Calculations on Pb2SeTe (space group P4/mmm, tetragonal) with PET-MAD-S 1.6 (machine-learned potential) yield an atomic volume of 32.5 Å³ per atom.
With rev-vdW-DF2, we obtain for SnMoS4 (space group P-6m2) an atomic volume of 20.0 Å³ per atom.
With BLYP, we obtain for AuSbSe2 (space group P3m1, trigonal) an atomic volume of 33.3 Å³ per atom.
With AM05, we obtain for AuCu5Sn6 (space group P-3m1) an atomic volume of 19.2 Å³ per atom.
Calculations on Au2PbO4 (space group I4_1/a, tetragonal) with DFT (PBEsol) yield an atomic volume of 14.3 Å³ per atom.
Calculations on Ge2N2O (space group Cmc2_1, orthorhombic) (+0.5% biaxial strain in the (001) plane) with DFT (PBE) yield an atomic volume of 14.5 Å³ per atom. Experimentally, unstrained Ge2N2O (Cmc21) has a volume of 13.68 Å³/atom (diffraction).
Calculations on MnW (space group Pm-3m, cubic) with DFT (PBEsol) (remark: not the ground state) yield an atomic volume of 13.1 Å³ per atom.
With PBEsol+D3(BJ), we obtain for Al4N3P (space group P-6m2, hexagonal) (remark: doubtful: it relaxed to a cell whose proportions differ from the given one's by over 8%) an atomic volume of 16.5 Å³ per atom.